compound, space group, case, theory, remark, result, experiment
AuLi3SrSb2, R3m, -, DFT-PBEsol, -, formation energy -0.7 eV/atom, -
Zr3HfO8, C2/m, -4.5% strain applied along the [010] axis, DFT-PBEsol, -, volume per atom 12 Å^3/atom, -
MoV2WO10, -, "two-dimensional (2D) nanosheet, ε_biax = -0.5% in plane", DFT-PBE, -, IP 5.7 eV, -
Chevrel-phase InMo6Se8, -, (0001)-plane biaxial strain: +2%, PET-OMat-S (machine-learned potential), -, volume per atom 22 Å^3/atom, -
Hf2ZrPb3O9, Pm, -, TPSS, -, orientationally averaged effective hole mass (harmonic average) 0.617 m0, -
B1 InSe, -, -, DFT-PBE, -, mass density 6.189 g/cm3; ⟨dNN⟩ 2.962 angstrom; a-axis lattice constant 5.925 angstrom; mean distance d_avg of the 6 nearest atoms from the Se site 2.962 angstrom, InSe (phase not stated): density = 5.55 g/cm³
Al8EuBa, Cmmm, -, DFT-PBE, -, magnetization M 0.7 μB per atom, -
Ca3AsBr3, Pm-3m, using the Ca3AsCl3 cell parameters, DFT-r2SCAN, -, G_VRH 30.84 GPa; E_VRH 78.07 GPa; stiffness matrix element C11 132.7 GPa; stiffness matrix element C12 17.04 GPa; stiffness matrix element C44 19.68 GPa, -
Pb3MgO4, I4mm, (001)-plane biaxial strain: +2.25%, rev-vdW-DF2, doubtful, cell parameter along the c axis 9.206 angstrom, -
CoCrCl3Br3, R3, -, DFT (LDA), -, computed band-gap energy 0.8 eV, -
B1 LiCl, -, (110)-plane biaxial strain: +1.5%, PBE+D4, -, computed Eg (direct) 6.181 eV, "unstrained LiCl (rock salt, Fm-3m): band gap = 9.4 eV (mostly low-temperature values)"
GdAgAl, P21/m, -, PBE+U, -, formation energy -0.4 eV/atom, -
ZnCdMgO3, Cm, (001)-plane biaxial strain: +1.5%, HSE06@PBE, -, computed band-gap energy 2.3 eV, -
Sn3HfSe8, P-4m2, -, PBE+D3(BJ), "doubtful: the average over energy may be far from the value at the Fermi level itself, and can even change the other way", "near-Fermi-level density of states (DOS, window half-width ≈ 0.4 eV) 0.255 states/eV per atom", -
LaIr2Si2, P4/nmm, -, optB88-vdW, doubtful, "near-Fermi-level density of states (DOS, window half-width ≈ 0.2 eV) 0.586 states/eV per atom", -
Mo4Hf8CN3, P-3m1, -, DFT-r2SCAN, -, mass density 12.43 g/cm3; ⟨dNN⟩ 2.424 angstrom; a-axis lattice constant 3.138 angstrom; cell parameter along the c axis 29.23 angstrom; mean distance d_avg of the 3 nearest atoms from the Hf site 2.259 angstrom, -
InAlAsBi, Pmm2, -, DFT-PBE, -, B0 43 GPa, -
PbCsBr2Cl, P4/mmm, (110)-plane biaxial strain: -1%, DFT-PBE, -, computed band-gap energy 1.7 eV, unstrained PbCsBr2Cl (phase not stated): band gap = 2.57 eV (polycrystal)
SnTiPb2O6, I4/m, (110)-plane biaxial strain: +0.5%, DFT (LDA), doubtful, electron band mass 0.32 m0, -
NiAs-type SnPt, P6_3/mmc, -1% strain applied along the [1-100] axis, MACE-MPA-0 (machine-learned potential), -, volume per atom 21 Å^3/atom, unstrained SnPt (P63/mmc): volume = 19.91 Å³/atom (diffraction)
MoTi3V2N6, Pmm2, on the lattice of ZrTi3V2N6, DFT-PBEsol, -, "near-Fermi-level density of states (DOS, window half-width ≈ 0.4 eV) 0.631 states/eV per atom", -
Ba2ZnReO6, Fm-3m, -, SevenNet-l3i5 (machine-learned potential), -, formation energy -2.1 eV/atom, -
NiPtGe2, Pmc2_1, (001)-plane biaxial strain: -1.6%, WC, -, "near-Fermi-level density of states (DOS, window half-width ≈ 0.2 eV) 0.289 states/eV per atom", -
HfCdCu2O4, C2/m, -, DFT-PBE, -, minimum distance from Hf to its nearest neighbors 2.087 angstrom; longest Hf bond length in the first coordination shell 2.125 angstrom, -
Zn2HgSeTe2, P3m1, (10-10)-plane biaxial strain: +1.5%, Stillinger-Weber (force field), -, lowest zone-center optical phonon frequency (negative if imaginary) 44.81 1/cm, -
SnCs2F6, Fm-3m, -, r2SCAN+D3(BJ), -, electron band mass 0.67 m0, -
Al5Sb4Bi, R3m, -, r2SCAN+rVV10, doubtful: it includes the strain energy of another functional's geometry, formation energy -0.2 eV/atom, -
Al6CuCo, P-6m2, -, DFT (LDA), -, mass density 4.175 g/cm3; ⟨dNN⟩ 2.415 angstrom; a-axis lattice constant 4.187 angstrom; cell parameter along the c axis 7.449 angstrom; mean distance d_avg of the 11 nearest atoms from the Co site 2.581 angstrom, -
SbGaNP, Pm, -, DFT-PBEsol, -, "near-Fermi-level density of states (DOS, window half-width ≈ 0.2 eV) 0.118 states/eV per atom", -
FePtNaO3, Fddd, -, PBE+U, -, a-axis lattice constant 6.244 angstrom; lattice parameter b 8.477 angstrom; cell parameter along the c axis 21.46 angstrom, -
wurtzite InAs, P6_3mc, -, PBE+D3(BJ), doubtful, "stiffness matrix element C44 19.63 GPa; ν_VRH 0.312; Vickers hardness (empirical model) 3.483 GPa; speed of sound (longitudinal, polycrystalline) 3.914 km s⁻¹; speed of sound (shear waves, polycrystal) 2.046 km s⁻¹; Debye temperature derived from elastic moduli 222.8 K", "InAs (F-43m): Poisson's ratio = 0.282 (isotropic average of measured elastic constants), Vickers hardness = 3 GPa, longitudinal speed of sound = 4.2 km/s, transverse speed of sound = 2.35 km/s, Debye temperature = 249 K (bulk value)"
Ta4CBr, P4mm, -, DFT (LDA), doubtful: it includes the strain energy of another functional's geometry, formation energy -0.1 eV/atom, -